DFT results

| Crystal | Symmetry | Case | experimental value | Functional | Remark | Top optical phonon [cm-1] |
|---|---|---|---|---|---|---|
| GeSiO$_4$ | Cmmm | keeping the SnSiO$_4$ lattice | - | PBEsol | without LO-TO splitting | 710 |
| chalcopyrite magnesium silicon diphosphide | - | under uniaxial strain of -0.8% in the [001] direction | - | PBEsol | without LO-TO splitting | 482 |
| LiGaF4 | P-43m | - | - | PBEsol | without LO-TO splitting | 620 |
| tantalum monophosphide | I4$_1$md | - | highest zone-centre phonon 410.9 cm⁻¹ (non-centrosymmetric body-centred tetragonal (NbAs type), single crystal, 300 K, polarized micro-Raman) | r2SCAN | without LO-TO splitting | 411 |